Simulation summary

Crystal, Space group, Case, experiment, Method, Remark, Result
YCo2P2, Fmmm, -, -, r2SCAN meta-GGA, -, lattice parameter a 5.423 Å; unit-cell edge length b 5.425 Å; cell length c 9.350 Å; theoretical density 6.490 g/cm^3; average nearest-neighbour interatomic distance 2.373 Å; average distance d_avg from Co to the 4 nearest atoms 2.224 Å
InGaAl2P4 (indium gallium aluminum phosphide), Amm2, "(001) biaxial strain, ε = +0.5%", -, r2SCAN meta-GGA, -, lattice parameter a 3.960 Å; unit-cell edge length b 7.936 Å; cell length c 11.07 Å; theoretical density 3.458 g/cm^3; average nearest-neighbour interatomic distance 2.388 Å; shortest bond length from Al to its first coordination sphere 2.347 Å
Mg4Mn4Si3Ge, I4mm, -, -, r2SCAN meta-GGA, not the ground state, lattice parameter a 5.449 Å; cell length c 12.88 Å; theoretical density 4.114 g/cm^3; average nearest-neighbour interatomic distance 2.547 Å; average distance d_avg from Si to the 4 nearest atoms 2.426 Å
BeCu2SiS4, I-42m, -, -, r2SCAN meta-GGA, -, lattice parameter a 5.006 Å; cell length c 10.60 Å; theoretical density 3.658 g/cm^3; average nearest-neighbour interatomic distance 2.181 Å
B3P2Sb, P3m1, "(0001) biaxial strain, ε = -1.5%", -, r2SCAN meta-GGA, -, lattice parameter a 3.332 Å; cell length c 8.348 Å; theoretical density 4.471 g/cm^3; average nearest-neighbour interatomic distance 1.985 Å; shortest bond length from Sb to its first coordination sphere 2.134 Å; longest Sb–X distance (X = first-shell neighbor) 2.296 Å
Ta2Ni, Fmmm, -, -, r2SCAN meta-GGA, -, lattice parameter a 3.623 Å; unit-cell edge length b 4.200 Å; cell length c 12.14 Å; theoretical density 15.13 g/cm^3; average nearest-neighbour interatomic distance 2.611 Å; average distance d_avg from Ta to the 12 nearest atoms 2.838 Å
KLaTi2O6, C2/m, +1% uniaxial strain along [010], -, r2SCAN meta-GGA, -, lattice parameter a 11.37 Å; unit-cell edge length b 5.467 Å; cell length c 5.890 Å; theoretical density 3.612 g/cm^3; average nearest-neighbour interatomic distance 1.983 Å; shortest bond length from Ti to its first coordination sphere 1.740 Å
CsInO2 (cesium indium oxide), R-3m, -, -, r2SCAN meta-GGA, -, lattice parameter a 3.422 Å; cell length c 20.11 Å; theoretical density 6.835 g/cm^3; average nearest-neighbour interatomic distance 2.443 Å; average distance d_avg from In to the 6 nearest atoms 2.256 Å
MgZn2In2Se6, P1, -2% biaxial strain in the (100) plane, -, HSE06 hybrid DFT, -, lattice parameter a 7.159 Å; unit-cell edge length b 6.981 Å; cell length c 7.675 Å; theoretical density 4.952 g/cm^3; average nearest-neighbour interatomic distance 2.489 Å; shortest bond length from Zn to its first coordination sphere 2.385 Å
stannite Cu2HgSiTe4, -, -, "a = 6.092, c = 11.831 Å (tetragonal), density = 6.551 g/cm³ (stannite, 300 K, X-ray)", r2SCAN meta-GGA, -, lattice parameter a 6.153 Å; cell length c 11.84 Å; theoretical density 6.417 g/cm^3; average nearest-neighbour interatomic distance 2.596 Å; average distance d_avg from Cu to the 4 nearest atoms 2.571 Å
Ta-Rh compound TaRh, P2_1/m, -, -, DFT (PBEsol), -, lattice parameter a 2.809 Å; unit-cell edge length b 4.565 Å; cell length c 4.866 Å; theoretical density 15.18 g/cm^3; average nearest-neighbour interatomic distance 2.616 Å; average distance d_avg from Ta to the 12 nearest atoms 2.826 Å
Sr2AsCl, R-3m, "(0001) biaxial strain, ε = +2%", -, r2SCAN meta-GGA, -, lattice parameter a 4.603 Å; cell length c 20.89 Å; theoretical density 3.712 g/cm^3; average nearest-neighbour interatomic distance 3.131 Å; shortest bond length from Sr to its first coordination sphere 3.081 Å; longest Sr–X distance (X = first-shell neighbor) 3.280 Å
columbite TiO2, -, under uniaxial strain of -1.2% in the [010] direction, "TiO2 (Pbcn): a = 4.531, b = 5.501, c = 4.906 Å (powder, on the paper's own axes); unstrained TiO2 (TiO2 II (α-PbO2 type), Pbcn): density = 4.329 g/cm³", r2SCAN meta-GGA, -, lattice parameter a 4.568 Å; unit-cell edge length b 5.447 Å; cell length c 4.904 Å; theoretical density 4.347 g/cm^3; average nearest-neighbour interatomic distance 1.870 Å; shortest bond length from Ti to its first coordination sphere 1.870 Å
Ni-In compound Ni2In, Fd-3m, -, -, r2SCAN meta-GGA, -, lattice parameter a 6.879 Å; theoretical density 9.475 g/cm^3; average nearest-neighbour interatomic distance 2.572 Å
Ge5Si2C, Cmm2, at 4 GPa, -, r2SCAN meta-GGA, -, lattice parameter a 7.406 Å; unit-cell edge length b 7.458 Å; cell length c 5.251 Å; theoretical density 4.939 g/cm^3; average nearest-neighbour interatomic distance 2.147 Å; shortest bond length from C to its first coordination sphere 1.981 Å
Mg3Zn2Se2Te3, R3m, "(10-10) biaxial strain, ε = +2%", -, DFT (PBEsol), -, lattice parameter a 4.259 Å; cell length c 54.40 Å; theoretical density 4.260 g/cm^3; average nearest-neighbour interatomic distance 2.605 Å; shortest bond length from Mg to its first coordination sphere 2.599 Å; longest Mg–X distance (X = first-shell neighbor) 2.825 Å
GaVO4 (gallium vanadium oxide), I-4, -, -, DFT (PBEsol), -, lattice parameter a 5.505 Å; cell length c 8.065 Å; theoretical density 2.509 g/cm^3; average nearest-neighbour interatomic distance 1.722 Å
ordered Mg0.75Hg0.25Te, P-43m, -, -, HSE06 hybrid DFT, -, lattice parameter a 6.488 Å; theoretical density 4.767 g/cm^3; average nearest-neighbour interatomic distance 2.803 Å; shortest bond length from Mg to its first coordination sphere 2.797 Å; longest Mg–X distance (X = first-shell neighbor) 2.797 Å
BeCu2SnTe4 (beryllium copper tin telluride), I-4, -, -, r2SCAN meta-GGA, -, lattice parameter a 6.022 Å; cell length c 11.94 Å; theoretical density 5.869 g/cm^3; average nearest-neighbour interatomic distance 2.538 Å; shortest bond length from Sn to its first coordination sphere 2.795 Å; longest Sn–X distance (X = first-shell neighbor) 2.795 Å
ordered Hf1.5Ti0.5Rh, P4mm, -, -, r2SCAN meta-GGA, -, lattice parameter a 3.196 Å; cell length c 10.42 Å; theoretical density 12.31 g/cm^3; average nearest-neighbour interatomic distance 2.779 Å
CBrN, Pmmn, P = 8 GPa, CBrN (Pmmn) at ambient pressure: density = 2.015 g/cm³ (293 K), HSE06+D3, -, lattice parameter a 3.457 Å; unit-cell edge length b 5.034 Å; cell length c 5.527 Å; theoretical density 3.657 g/cm^3; average nearest-neighbour interatomic distance 1.356 Å; shortest bond length from N to its first coordination sphere 1.154 Å
CdZn2Te3, Cc, +0.75% biaxial strain in the (001) plane, -, r2SCAN meta-GGA, -, lattice parameter a 7.717 Å; unit-cell edge length b 13.40 Å; cell length c 7.617 Å; theoretical density 5.599 g/cm^3; average nearest-neighbour interatomic distance 2.685 Å; shortest bond length from Te to its first coordination sphere 2.653 Å
ordered Sc0.5In0.5N, P4/nmm, "(001) biaxial strain, ε = -0.75%", -, r2SCAN meta-GGA, -, lattice parameter a 3.221 Å; cell length c 9.240 Å; theoretical density 6.505 g/cm^3; average nearest-neighbour interatomic distance 2.245 Å; shortest bond length from N to its first coordination sphere 2.212 Å; longest N–X distance (X = first-shell neighbor) 2.363 Å
Ca2Ti2SnSiO10, C2, "(010) biaxial strain, ε = +2.25%", -, HSE06 hybrid DFT, -, lattice parameter a 6.939 Å; unit-cell edge length b 8.762 Å; cell length c 7.407 Å; theoretical density 3.918 g/cm^3; average nearest-neighbour interatomic distance 1.875 Å; shortest bond length from Sn to its first coordination sphere 1.919 Å